Q: What does PET-MAD-S 1.6+D3(BJ) (machine-learned potential) give for tetragonal Cu2NaPSe4 (space group I-42m) (remark: without LO-TO splitting)?
A: The highest optical phonon frequency at Γ is 391 cm⁻¹.

Task: estimate the DFT-PBEsol result for ZnB2O4 (space group C2/c) (remark: without LO-TO splitting).
Answer: highest optical phonon frequency at Γ 1121 cm⁻¹

Task: estimate the DFT-PBEsol result for orthorhombic Cd2In2S8Zn3 (space group F222) ((001) in-plane biaxial strain of -1.2%) (remark: without LO-TO splitting).
Answer: highest optical phonon frequency at Γ 331 cm⁻¹

Q: What does DFT (LDA) give for hcp Ag ((11-20) in-plane biaxial strain of -2%) (remark: without LO-TO splitting)?
A: The highest optical phonon frequency at Γ is 214 cm⁻¹.

Q: What does PET-MAD-S 1.6 (machine-learned potential) give for trigonal AuNiPb2 (space group P-3m1) ((10-10) in-plane biaxial strain of -3.6%) (remark: without LO-TO splitting)?
A: The highest optical phonon frequency at Γ is 240 cm⁻¹.

Task: estimate the DFT (r2SCAN) result for Ga4BiAs3 (space group P-43m) (remark: without LO-TO splitting).
Answer: highest optical phonon frequency at Γ 244 cm⁻¹

Task: estimate the DFT (r2SCAN) result for orthorhombic As2SSc3 (space group Immm) (pressure: 20 GPa) (remark: without LO-TO splitting).
Answer: highest optical phonon frequency at Γ 377 cm⁻¹

Q: What does DFT-PBEsol give for rhombohedral Pb3Se3SnTe (space group R3m) (remark: without LO-TO splitting)?
A: The highest optical phonon frequency at Γ is 153 cm⁻¹.

Q: What does DFT (r2SCAN) give for Sc2C3N6 (space group C2/m) (remark: without LO-TO splitting)?
A: The highest optical phonon frequency at Γ is 2105 cm⁻¹.

Q: What does hybrid DFT (HSE06) give for orthorhombic MoW2 (space group Cmmm) (remark: without LO-TO splitting)?
A: The highest optical phonon frequency at Γ is 261 cm⁻¹.

Q: What does PET-OMAD-S (machine-learned potential) give for trigonal CGaHfTa (space group P-3m1) (remark: without LO-TO splitting)?
A: The highest optical phonon frequency at Γ is 655 cm⁻¹.

Task: estimate the AM05 result for tetragonal BrI2Li2Na (space group I4/mmm) (pressure: 2 GPa) (remark: without LO-TO splitting).
Answer: highest optical phonon frequency at Γ 199 cm⁻¹

Q: What does DFT-PBEsol give for trigonal BiCs3O9Ta2 (space group P-3m1) (remark: without LO-TO splitting)?
A: The highest optical phonon frequency at Γ is 744 cm⁻¹.

Q: What does MACE-MPA-0 (machine-learned potential) give for hexagonal InO3Y (space group P6_3/mmc) (remark: without LO-TO splitting)?
A: The highest optical phonon frequency at Γ is 614 cm⁻¹.
Measurements on InO3Y (P63cm) find a highest zone-centre phonon of 611 cm⁻¹ (powder, 295 K, Raman).

Task: estimate the DFT (LDA) result for Ba2ZnSeO6 (space group Fm-3m) (+2.4% biaxial strain in the (001) plane) (remark: without LO-TO splitting).
Answer: highest optical phonon frequency at Γ 634 cm⁻¹

Q: What does DFT-PBEsol give for monoclinic CdCu2SeSnTe3 (space group Cm) (ε = +3% along [010], all other strain components zero) (remark: without LO-TO splitting)?
A: The highest optical phonon frequency at Γ is 194 cm⁻¹.

Task: estimate the DFT (r2SCAN) result for wurtzite CdO (remark: without LO-TO splitting).
Answer: highest optical phonon frequency at Γ 436 cm⁻¹
Measurements on CdO (rocksalt, Fm-3m) find a highest zone-centre phonon of 262 cm⁻¹ (infrared measurements).

Q: What does DFT (LDA) give for trigonal Ge3SeTe2 (space group P3m1) ((0001) in-plane biaxial strain of +2.4%) (remark: without LO-TO splitting)?
A: The highest optical phonon frequency at Γ is 180 cm⁻¹.

Task: estimate the MACE-MPA-0+D3(BJ) (machine-learned potential) result for monoclinic CdHgS4Zn2 (space group Cm) (remark: without LO-TO splitting).
Answer: highest optical phonon frequency at Γ 311 cm⁻¹

Q: What does MACE-MPA-0 (machine-learned potential) give for orthorhombic MoV (space group Imma) (remark: without LO-TO splitting)?
A: The highest optical phonon frequency at Γ is 278 cm⁻¹.

Q: What does r²SCAN+D3(BJ)-ATM give for monoclinic Ba2NbO6Sb (space group C2/m) (remark: without LO-TO splitting)?
A: The highest optical phonon frequency at Γ is 738 cm⁻¹.

Task: estimate the PET-MAD-S 1.6 (machine-learned potential) result for rhombohedral CaGeTe2 (space group R-3m) (remark: without LO-TO splitting).
Answer: highest optical phonon frequency at Γ 196 cm⁻¹

Task: estimate the DFT (r2SCAN) result for rhombohedral Ac2H4S (space group R-3m) (remark: without LO-TO splitting).
Answer: highest optical phonon frequency at Γ 1100 cm⁻¹

Task: estimate the SevenNet-l3i5 (machine-learned potential) result for CsIBr2 (space group P63/mmc) (remark: without LO-TO splitting).
Answer: highest optical phonon frequency at Γ 176 cm⁻¹

Task: estimate the DFT-PBEsol result for tetragonal AlInPd2 (space group P4/mmm) (remark: without LO-TO splitting).
Answer: highest optical phonon frequency at Γ 286 cm⁻¹

Task: estimate the DFT (r2SCAN) result for trigonal C4PtSi4Sn (space group P3m1) ((11-20) in-plane biaxial strain of +1%) (remark: without LO-TO splitting).
Answer: highest optical phonon frequency at Γ 893 cm⁻¹

Task: estimate the DFT-PBEsol result for orthorhombic HfO8Sn3 (space group Pmmm) (remark: without LO-TO splitting).
Answer: highest optical phonon frequency at Γ 758 cm⁻¹

Q: What does DFT (r2SCAN) give for hexagonal InMn (space group P6/mmm) (remark: without LO-TO splitting)?
A: The highest optical phonon frequency at Γ is 250 cm⁻¹.

Task: estimate the hybrid DFT (HSE06) result for rhombohedral NbTa2W4 (space group R-3m) (remark: without LO-TO splitting).
Answer: highest optical phonon frequency at Γ 250 cm⁻¹

Task: estimate the DFT (r2SCAN) result for tetragonal O3Sb2 (space group P-42_1c) (remark: without LO-TO splitting).
Answer: highest optical phonon frequency at Γ 713 cm⁻¹
As measured, O3Sb2 (Pccn) has a highest zone-centre phonon of 683 cm⁻¹ (by Raman scattering).

Q: What does DFT-PBEsol give for TiIrPt (space group P63/mmc) (remark: without LO-TO splitting)?
A: The highest optical phonon frequency at Γ is 279 cm⁻¹.

Q: What does PET-MAD-S 1.6 (machine-learned potential) give for monoclinic HgPb2Se6Sn3 (space group C2/m) (uniaxial strain ∥ [010]: -1%) (remark: without LO-TO splitting)?
A: The highest optical phonon frequency at Γ is 196 cm⁻¹.